## beryllonite (sodium beryllium phosphate) (space group P2_1/c, no. 14)
PBE+D3 results
heat of formation: -2.49 eV/atom

## SbSBr (space group Pnma)
SCAN results
volume: 27.9 Å^3/atom
experiment: volume = 26.75 Å³/atom (diffraction)

## manganese sulfate (space group Cmcm, no. 63)
revPBE results
remark: in its own antiferromagnetic order
magnetic moment: 0.00 μB per atom

## yttrium indium oxide (space group P6_3cm, no. 185), geometry from r2SCAN plus rVV10 nonlocal correlation
DFT-r2SCAN results
remark: of the electrons alone, at long wavelengths
refractive index (RI): 2.01
Δn: 0.0277

## rocksalt barium sulfide (space group Fm-3m, no. 225)
DFT-HSE06 results
elastic stiffness c33: 96.5 GPa
elastic stiffness c44: 19.7 GPa
elastic stiffness c66: 19.7 GPa

## weissbergite (thallium antimony sulfide) (space group P-1, no. 2), crystal structure from r2SCAN with D4 dispersion
DFT-r2SCAN results
remark: of the electrons alone, at long wavelengths
refractive index (RI): 2.92
Δn: 0.582

## rocksalt vanadium monoxide
LAK results
spin magnetic moment of V: 2.15 μ_B

## green phase Gd211
PBE0 results
volume: 14.1 Å^3/atom
experiment: volume = 14.16 Å³/atom (diffraction)

## spinel CdCr2Se4 (space group Fd-3m)
PBE+U results
elastic stiffness c33: 82.6 GPa
elastic stiffness c44: 31.2 GPa
elastic stiffness c66: 31.2 GPa

## EuKSiS4 (space group P2_1, no. 4)
DFT-r2SCAN results
cohesive energy E_coh: 4.27 eV/atom

## wurtzstannite copper cadmium germanium sulfide
DFT (LDA) results
volume: 18.7 Å^3/atom
experiment: volume = 19.85 Å³/atom (diffraction)

## uranium tetraboride (space group P4/mbm, no. 127)
vdW-DF3-opt2 results
heat of formation: -0.51 eV/atom
experiment: formation enthalpy = -58.7 kcal/mol (298 K)